| Compound | Space group | System | experiment | Method | Remark | Volume per atom [Å³/atom] |
|---|---|---|---|---|---|---|
| hexagonal digallium trisulfide | - | - | Ga2S3 (Cc): volume 21.34 Å³/atom (294 K, diffraction) | r2SCAN | - | 21.9 |
| Mo<sub>3</sub>SiC | Cmcm, No. 63 | - | - | PET-OMAD-S (machine-learned potential) | - | 12.8 |
| Ag2CuIn9 | C2/m | - | - | PET-OMat-S (machine-learned potential) | doubtful: it relaxed to a cell whose proportions differ from the given one's by over 8% | 24.3 |
| rocksalt tantalum(IV) carbide | Fm-3m, No. 225 | - | volume 11.04 Å³/atom (diffraction) | rVV10 | - | 11.4 |
| Pb<sub>3</sub>ZrTiRuO<sub>9</sub> | Amm2, No. 38 | biaxially strained by +1.2% in the (100) plane | - | r2SCAN+rVV10 | - | 13.2 |
| Sr<sub>2</sub>Mg<sub>2</sub>SiGe | P4mm, No. 99 | - | - | PBEsol | - | 25.4 |
| Sc5In2N7 | C2/m | C2/m order with 48% unlike pairs | - | r2SCAN | - | 11.8 |
| Hg<sub>2</sub>Cd<sub>3</sub>SSe<sub>4</sub> | R3m, No. 160 | - | - | PET-MAD-S 1.6 (machine-learned potential) | - | 28.5 |
| CaB<sub>2</sub>GeO<sub>6</sub> | R-3, No. 148 | - | - | AM05 | - | 10.2 |
| TiAl<sub>7</sub> | Fm-3m, No. 225 | biaxially strained by +1% in the (001) plane | - | r2SCAN | - | 16.0 |
| Ca<sub>2</sub>IrZnC | P4/mmm, No. 123 | under 5 GPa pressure | - | PET-OMat-S (machine-learned potential) | - | 18.9 |
| Ta4RhCu3Al4 | Amm2 | at 10 GPa | - | PBEsol | - | 13.8 |
| Ag<sub>2</sub>GeTe<sub>3</sub> | Cmc2<sub>1</sub>, No. 36 | - | - | r2SCAN | - | 31.3 |
| C<sub>2</sub>H<sub>6</sub>P<sub>10</sub>S<sub>2</sub> | P-1, No. 2 | - | - | rVV10 | - | 15.6 |
| MnIrCoSn | F-43m | - | - | CHGNet 0.3.0 (machine-learned potential) | - | 14.7 |
| Cu<sub>2</sub>CoTiSe<sub>4</sub> | I-42m, No. 121 | - | - | PET-OMat-S (machine-learned potential) | - | 22.0 |
| TiPt<sub>2</sub>Al<sub>5</sub> | I4/mmm, No. 139 | ε_[100] = -1.2%, uniaxial | - | HSE06 | - | 15.0 |
| Cd<sub>3</sub>Zn<sub>2</sub>Se<sub>3</sub>Te<sub>2</sub> | R3m, No. 160 | under 2 GPa pressure | - | MACE-MPA-0 (machine-learned potential) | - | 23.1 |
| CrTe | I-4m2 | - | CrTe (P63/mmc): volume 21.31 Å³/atom (diffraction) | optB86b-vdW | not the ground state | 25.8 |
| Zn2InSb2 | I4/mmm | -2.4% biaxial strain in the (110) plane | - | r2SCAN | - | 25.0 |
| YFeB | P4/nmm, No. 129 | biaxially strained by +3% in the (001) plane | - | PBEsol | - | 16.0 |
| SrNa<sub>2</sub>S<sub>2</sub> | P-3m1, No. 164 | - | - | r2SCAN | - | 24.6 |
| Nb<sub>3</sub>B<sub>4</sub> | Immm, No. 71 | biaxially strained by +2% in the (100) plane | unstrained Nb3B4 (Immm): volume 10.97 Å³/atom (diffraction) | PBEsol | - | 10.6 |
| LiIr<sub>2</sub>NaO<sub>6</sub> | R3, No. 146 | - | - | mBEEF | - | 10.2 |